Crystal	Space group	Case	Method	Remark	Result	lab value
Ag3Cu3Sn2	Pm	ε_[010] = +1.5%, uniaxial	RPBE	-	calculated energy gap 0.00 eV	-
GeTi3O8	P312	ε_[0001] = -3%, uniaxial	DFT-LDA	-	effective mass of electrons 1.48 mₑ	-
Sr2HfSnO6	C2/m	(001) plane strained biaxially by +2%	HSE06@PBE	-	calculated energy gap 5.28 eV	-
demicheleite-(Cl) (bismuth sulfochloride)	Pnma	+1% equibiaxial strain in (001), other strain components zero	PBE0@PBE	-	calculated energy gap 3.17 eV	unstrained BiSCl (Pnma): band gap = 1.89 eV (experimental value quoted from Springer Materials)
In2GaAlO6	Cm	+1% biaxial strain in the (001) plane	DFT-LDA	-	effective mass of electrons 0.23 mₑ	-
hcp zinc	-	-	DFT (PBEsol)	-	atomic volume 14.1 Å3/atom	volume = 15.21 Å³/atom (diffraction)
Y2NF2Br	P-6m2	at 4.5 gigapascals	DFT-LDA	-	lattice parameter a 3.850 Å; unit cell dimension c 15.06 Å; ρ 5.320 g cm⁻³; average nearest-neighbor distance 2.322 Å; min. Y–1NN distance 2.223 Å; d_max from Y to its first coordination shell 2.277 Å	-
Sr2Cu3O4I2	I4/mmm	-	PW91	doubtful	total magnetic moment per atom 0.00 Bohr magnetons per atom	-
ordered Hf0.75Zr0.25O2	P-4m2	at 6 gigapascals	PW91	-	calculated energy gap 4.38 eV	-
Mo3P (trimolybdenum phosphide)	I-42m	ε_[001] = -0.75%, uniaxial	DFT (PBEsol)	-	average Poisson strain 0.236 %	-
Cd2HgTe3	I-4m2	-1.6% biaxial strain in the (001) plane	r2SCAN meta-GGA	-	lowest zone-center optical phonon frequency (negative if imaginary) 22.54 cm^-1	-
TaMo2N3	P-3m1	-	DFT (PBEsol)	-	atomic volume 10.1 Å3/atom	-
ordered Ba0.5Ca0.5ZrO3	Amm2	-	BLYP	-	effective mass of electrons 0.86 mₑ	-
TiO (titanium monoxide)	P42/mmc	at 10 gigapascals	DFT (PBEsol)	doubtful	density of states within about 0.2 eV of the Fermi energy 0.566 states/eV per atom	-
NbCrAlC	P-6m2	(11-20) plane strained biaxially by +0.8%	DFT (PBEsol)	-	density of states within about 0.2 eV of the Fermi energy 0.669 states/eV per atom; energy difference ΔE with respect to the unstrained lattice 1.841 meV/atom; mean in-plane stress (negative in compression) 3.094 GPa	-
ordered Sn0.5Ge0.5OS	Cmmm	at 16 gigapascals	DFT (PBE)	-	d_max from Ge to its first coordination shell 1.919 Å; ΔV/V_0 -11.30 %	-
PbMnTiO4	I4mm	-	rev-vdW-DF2	-	ρ 7.005 g cm⁻³; average nearest-neighbor distance 2.005 Å; lattice parameter a 3.620 Å; unit cell dimension c 13.53 Å; average nearest-neighbor distance at the 4-coordinate Mn site 1.849 Å	-
MnCoNi2	Pmmm	ε_[100] = -3.6%, uniaxial	DFT (PBEsol)	-	d_max from Co to its first coordination shell 2.463 Å; average Poisson strain 0.847 %	-
Au5CuSn6	P-3m1	+1.6% equibiaxial strain in (0001), other strain components zero	r2SCAN meta-GGA	-	density of states within about 0.4 eV of the Fermi energy 0.329 states/eV per atom; energy difference ΔE with respect to the unstrained lattice 6.782 meV/atom; mean in-plane stress (negative in compression) 2.874 GPa	-
Sc2PCl2I	-	2D form, ε_biax = +3% in plane	HSEsol	-	electron affinity 3.20 eV	-
ordered Cd0.5Mg0.5Te	P3m1	(0001) plane strained biaxially by -1.6%	DFT (PBEsol)	-	lattice strain perpendicular to the (0001) planes 1.364 %	-
CdInAlTe4	-	2D form	HSE06@PBE	-	calculated energy gap 0.85 eV	-
PbSiP2	R3m	at 2 GPa	r2SCAN meta-GGA	doubtful: so small a gap may close between the k-points	calculated energy gap 0.03 eV	-
AuIn4	I4/mmm	-	PW91	-	density of states within about 0.2 eV of the Fermi energy 0.412 states/eV per atom	-
ordered Ge2.5Si0.5N4	R-3m	(11-20) plane strained biaxially by +1.5%	DFT (PBE)	doubtful	effective mass of electrons 0.20 mₑ	-
calcite-type indium borate	-	-	DFT (PBE)	-	elastic constant C33 173.8 GPa; elastic constant C44 61.33 GPa; Hill-averaged Poisson ratio 0.303; v_L (polycrystal) 6.718 km/s; transverse elastic wave velocity in the polycrystal 3.571 km/s; θ_D^el 536.1 K	-
KLaSn2O6	P4/mmm	-	MACE-MPA-0 (machine-learned potential)	-	elastic constant C44 72.85 GPa; Hill-averaged Poisson ratio 0.266; v_L (polycrystal) 6.463 km/s; transverse elastic wave velocity in the polycrystal 3.652 km/s; θ_D^el 504.0 K	-
FeCr2Se4	C2/m	(010) plane strained biaxially by +3%	DFT (PBEsol)	-	density of states within about 0.2 eV of the Fermi energy 0.981 states/eV per atom	-
ordered CuCl0.75Br0.25	P3m1	-	DFT (PBEsol)	-	direction-averaged hole mass m_h (harmonic mean) 0.644 mₑ	-
AlB3As4	Pmm2	-	revTPSS	-	calculated minimum direct energy gap 1.088 eV	-
CdHgTe2	R3m	+4.5% uniaxial strain along [0001]	PET-OMat-S (machine-learned potential)	-	atomic volume 37.5 Å3/atom	-
HgF2	Fm-3m	-	PET-OMAD-S (machine-learned potential)	without LO-TO splitting	maximum zone-center phonon frequency (no LO-TO splitting) 230 cm^-1	-